DFT results

| crystal | symmetry | case | experiment | theory | remark | result |
|---|---|---|---|---|---|---|
| Li2CuSb | F-43m, No. 216 | +1% uniaxial strain along [111] | - | DFT-PBEsol | - | hole mass (harmonic mean over directions) 0.140 m_e; energy relative to the unstrained cell 0.571 meV/atom; uniaxial stress, positive in tension 1.357 GPa |
| wurtzite zinc sulfide | - | +2% biaxial strain in the (0001) plane | unstrained ZnS (P63mc): hole mass 1.4 m_e (along c, top) | DFT-PBEsol | - | hole mass (harmonic mean over directions) 0.369 m_e; energy relative to the unstrained cell 6.601 meV/atom; mean in-plane stress, positive in tension 2.978 GPa |
| Si2N2O | Cmc21 | at 4 GPa | - | DFT (r2SCAN) | doubtful | hole mass (harmonic mean over directions) 3.146 m_e |
| CaMg2Sb2 | P-3m1 | - | - | mBJ | - | hole mass (harmonic mean over directions) 0.269 m_e |